Crystal  Space group  Case  Method  Remark  Result  experiment
AuCd-type PtMo  -  -  HISS  -  calculated E_gap 0.00 eV  -
Pd6Ti2ZrMg3  #71  -  vdW-DF2  -  enthalpy of formation -0.66 eV/atom  -
Ag2Ba2S3O  #69  -  PBEsol  -  density of states N(E) averaged over approximately EF ± 0.4 eV 0.358 states/eV per atom; modulus of rigidity (Hill average) 28.27 GPa; modulus of elasticity (Hill average) 73.29 GPa; Γ-point frequency of the computational cell's topmost phonon branch 390.2 cm-1; Poisson's ratio from the Hill-averaged bulk and shear moduli 0.296; longitudinal sound speed in the polycrystalline material 4.250 km s⁻¹  -
Ag2ZnPt  #187  on the lattice of PtAuAg2  r2SCAN+SOC  -  density of states N(E) averaged over approximately EF ± 0.2 eV 0.369 states/eV per atom  -
IrSr2H5  #107  -  SCAN  doubtful: it includes the strain energy of another functional's geometry  enthalpy of formation -0.72 eV/atom  -
ordered HgSe0.4Te0.6  #160  +0.75% uniaxial strain along [1-100]  r2SCAN  -  lattice parameter along the a axis 4.563 Å; c lattice constant 55.45 Å; density ρ 7.736 g/cm^3; mean nearest-neighbor separation 2.756 Å; minimum first-shell coordination distance d_min of Se 2.671 Å; first-shell Se bond distance (max.) 2.744 Å  -
MgGa2S2Te2  C2  -  LDA  -  enthalpy of formation -0.71 eV/atom  -
ScZrIn  P63/mmc  -  HSE06  -  atomic volume 22.6 A^3/atom  -
RhBa3O6  #12  -  optB86b-vdW  not the ground state; doubtful: it includes the strain energy of another functional's geometry  enthalpy of formation -2.14 eV/atom  -
CuLuSi  #186  -  MS0  -  atomic volume 16.7 A^3/atom  CuLuSi (P63/mmc): volume 17.33 Å³/atom (diffraction)
ilmenite-type MnZnO3  -  -  r2SCAN  -  lattice parameter along the a axis 4.947 Å; c lattice constant 13.76 Å; density ρ 5.751 g/cm^3; mean nearest-neighbor separation 1.907 Å  a = 4.965, c = 13.785 Å (powder neutron diffraction)
Sc2Ag3  I4/mmm  at 7.5 GPa  optB88-vdW  -  density of states N(E) averaged over approximately EF ± 0.2 eV 0.690 states/eV per atom  -
PbTlFCl2  #11  -  rev-vdW-DF2  -  electron band mass 0.58 m0  -
ordered In0.25Ga0.75P0.5Sb0.5  #38  on the lattice of InGa3P2As2  PBEsol  without LO-TO splitting  highest-frequency Γ mode without LO–TO splitting 371 cm-1  -
La2Ga2TeSe3  Pm  -  PBEsol  -  bulk elastic modulus 63 GPa  -
Zn2CdSe3  #44  -  LDA  -  atomic volume 23.6 A^3/atom  -
Sn2SrCs2SeS3  #8  -  PBEsol  doubtful  hole effective mass mh* harmonically averaged over directions 0.614 m0  -
Ag8SF6  R-3  +1.5% biaxial strain in the (10-10) plane  PET-MAD-S 1.6 (machine-learned potential)  -  ΔE vs. the undeformed cell 0.411 meV per atom; mean in-plane normal stress in the tension-positive convention 0.326 GPa  -
ZnAl3Ca  #107  on the lattice of CaMg3Zn  r2SCAN  -  mean nearest-neighbor separation 2.882 Å; mean first-shell distance ⟨R⟩ for the Al site 2.924 Å  -
Cu3AsS4  #215  +3% biaxial strain in the (111) plane, other dimensions held  r2SCAN  -  minimum optical phonon frequency ω_min at the Γ point (imaginary modes negative) 78.21 cm-1  -
cubic sodium tantalate  -  -  MACE-MPA-0 (machine-learned potential)  -  atomic volume 12.6 A^3/atom  volume 12.15 Å³/atom (diffraction)
In4TlCl2Br3  #12  -  r2SCAN+rVV10  doubtful  hole effective mass mh* harmonically averaged over directions 0.308 m0  -
VSn2S3Se3  #156  at 1 GPa  HSE06  -  density of states N(E) averaged over approximately EF ± 0.2 eV 0.185 states/eV per atom; spin polarisation of the electronic states near the Fermi level 89.85 %; maximum spin magnetic moment on a single atom 1.698 Bohr magnetons  -
ZnCu2GeSeS3  #8  -  r2SCAN+rVV10  -  calculated E_gap 0.61 eV  -
ordered Mg0.25Cd0.75Se0.25Te0.75  #25  +1% uniaxial strain along [010]  SCAN  -  calculated smallest direct gap 1.207 eV  -
ordered In0.4Al0.6N  #160  +1% biaxial strain in the (0001) plane  DD-RSH-CAM  -  calculated E_gap 2.53 eV  -
CuAu-I-type MnPt  -  -0.8% uniaxial strain along [001]  PBEsol  -  total magnetic moment per atom 0.00 Bohr magnetons per atom  -
AgCd  #166  -  LDA (VWN)  -  ρ0λ along c 9.290 10⁻¹⁶ Ω m²  -
ordered Hf1.5Ti0.5CN  #187  -  SevenNet-l3i5 (machine-learned potential)  -  bulk elastic modulus 224 GPa  -
COTe  #160  -  r2SCAN+D3(BJ)  -  minimum optical phonon frequency ω_min at the Γ point (imaginary modes negative) 80.80 cm-1  -
xenon  #194  -  r2SCAN  -  calculated E_gap 6.92 eV  Xe (Fm-3m): band gap 9.3 eV (exciton series limit in absorption and reflection)
AlFe4Ge3  #229  -  MACE-MPA-0 (machine-learned potential)  -  modulus of rigidity (Hill average) 88.48 GPa; modulus of elasticity (Hill average) 230.7 GPa; Γ-point frequency of the computational cell's topmost phonon branch 342.2 cm-1; alloy formation enthalpy from the Pm-3m parent compounds FeAl and FeGe -36.00 meV per atom; Poisson's ratio from the Hill-averaged bulk and shear moduli 0.304; longitudinal sound speed in the polycrystalline material 6.130 km s⁻¹  -